DFT results

We ran optPBE-vdW on Bi₂IO₄Yb (P4/mmm) and found that its volume per atom is 19.3 Å^3/atom. As measured, it has a volume of 17.92 Å³/atom (diffraction).

We ran PET-OMat-S (machine-learned potential) on Cr₃N₇Ti₂Zr₂ (R3m) and found that its lowest ω_opt(Γ) (< 0 if imaginary) is 77.93 1/cm.

When Cu₂LaLuNi₂ (P3̄m1) is calculated with OFR2, the electronic density of states near the Fermi level (within about 0.2 eV) is 0.621 states/eV per atom.

When a 2D sheet of HfS₂ is calculated with GGA-PBEsol, the VBM depth below vacuum is 6.31 eV.

When Ca2CrO4 (I4/mmm) is calculated with LAK, the electronic density of states near the Fermi level (within about 0.2 eV) is 0.349 states/eV per atom, the spin polarisation in the vicinity of the Fermi level is 100 % and the maximum local spin moment is 2.011 μB.

When Hg2Zn5S7 (I-4m2) (-2% biaxial strain in the (001) plane) is calculated with HSE06 hybrid DFT, the volume per atom is 21.2 Å^3/atom.

When La2PtBi2 (P63/mmc) is calculated with r2SCAN meta-GGA, the theoretical density is 9.588 g cm⁻³, the mean nearest-neighbour (NN) spacing is 3.097 Å, the unit cell dimension a is 4.723 Å, the lattice constant c is 15.97 Å and the mean first-shell distance ⟨R⟩ for the Bi site is 3.139 Å.

We ran WC on Hf4NbN4 (I4/m) (at 20 GPa) and found that its electronic density of states near the Fermi level (within about 0.2 eV) is 0.316 states/eV per atom.

When Ba₂BiLaO₆ (C2/m) is calculated with GGA-PBEsol, the Debye characteristic temperature from elastic data is 322.4 K.

We ran GGA-PBEsol on Lu₂OS₂ (P2₁/c) (at 5 GPa) and found that its calculated direct gap E_g,dir is 2.468 eV.

When Al₃FeSc₄ (P4/mmm) (+2.4% equibiaxial strain in (001)) is calculated with OFR2, the electronic density of states near the Fermi level (within about 0.2 eV) is 0.361 states/eV per atom and the average in-plane stress (σ_xx + σ_yy)/2 (tensile > 0) is 2.244 GPa.

When C₂H₁₀N₂Te₅ (P2₁2₁2) is calculated with LAK (remark: doubtful: it includes the strain energy of another functional's geometry), the ΔE_f is 0.06 eV per atom.

We ran r2SCAN+rVV10 on Cl₄H₂Si₂ (P2₁/c) (uniaxially strained by +1% along [001]) and found that its volume per atom is 22.7 Å^3/atom.

We ran PET-OMAD-S (machine-learned potential) on TiP-type AsHf and found that its ΔE_f is -1.06 eV per atom.

When AlMg₄Se₅ (I4/mmm) is calculated with HSE06 hybrid DFT, the calculated VBM–CBM gap is 0.00 eV.

When C₈H₇BrO₂ (P1̄) (at 2 GPa) is calculated with rVV10 (remark: doubtful: the cell isn't fully relaxed), the orientationally averaged effective hole mass (harmonic average) is 2.238 m₀.